| compound | space group | case | experiment | functional | remark | calculated band gap [eV] |
|---|---|---|---|---|---|---|
| SrMoO3 | C2/m | - | - | HSE | doubtful | 0.0 |
| SnCuYSeS2 | #9 | - | - | BEEF-vdW | - | 1.5 |
| Mg3SSe2 | #71 | at 5 GPa | - | GLLB-SC | - | 4.3 |
| InHg2AgSe4 | #121 | - | - | HISS | - | 0.8 |
| CdZnMgS3 | #1 | - | - | HSE | - | 3.2 |
| Al6N5P | #157 | +2.4% biaxial strain in the (0001) plane, other dimensions held | - | HSE | - | 4.0 |
| HgCu2SiSTe2Se | #8 | +2.4% shear strain between [001] and [010] | - | optB86b-vdW | doubtful: the gap is so narrow that the bands may be crossed or inverted | 0.1 |
| NbTaHfC3 | #156 | -1.2% biaxial strain in the (11-20) plane | - | r²SCAN | - | 0.0 |
| AlAg3 | #65 | on the lattice of Zn3Al | - | HSE | doubtful: it relaxed to a cell whose proportions differ from the given one's by over 8% | 0.0 |
| 4H-SnS2 | - | +4.5% biaxial strain in the (0001) plane, other dimensions held | unstrained SnS2 (4-layer polytype, P63mc): band gap = 2.22 eV (optical absorption) | evGW0@r²SCAN | - | 2.2 |
| KS | P-6m2 | - | - | DFT-LDA | - | 1.1 |
| ZrNiO3 | #148 | +1.5% biaxial strain in the (10-10) plane, other dimensions held | - | HSE | doubtful: the k-points may have missed a band edge, or a crossing of bands | 4.8 |
| As2Te3 | #12 | - | As2Te3 (monoclinic, C2/m): band gap = 1.0 eV (0 K) | HSE06+D3(BJ) | - | 0.3 |
| LiAgTe | #62 | - | - | GGA-PBEsol | - | 0.4 |
| Ag2La2O5 | #12 | -1.5% biaxial strain in the (100) plane | - | r²SCAN | - | 0.0 |
| Co2IrLa | #166 | on the lattice of LaFeCo2 | - | HSE | - | 0.0 |
| Fe2Al | I4/mmm | - | - | PBEsol+DMFT | - | 0.0 |
| Ga4PAs2Sb | I-4 | - | - | GGA-PBEsol | - | 0.4 |
| Mg4K2Cs2SbAs3 | #107 | +0.75% biaxial strain in the (001) plane | - | DD-r²SCANH | - | 2.1 |
| PbBa4O5 | #79 | +2% biaxial strain in the (001) plane | - | HISS+SOC | - | 3.9 |
| Sn3S2Se4 | #8 | - | - | TASK | - | 1.5 |
| Al2GaN3 | R3 | - | Al2GaN3 (alloy, P63mc): band gap = 4.87 eV (film, optical transmittance and reflectance) | optB88-vdW | - | 3.2 |
| Cs2SiCl5Br | #107 | on the lattice of Cs2GeCl5Br | - | HSE | - | 4.2 |
| Pt2TiS3Se3 | #8 | -0.75% biaxial strain in the (001) plane | - | RS-DDH | - | 0.9 |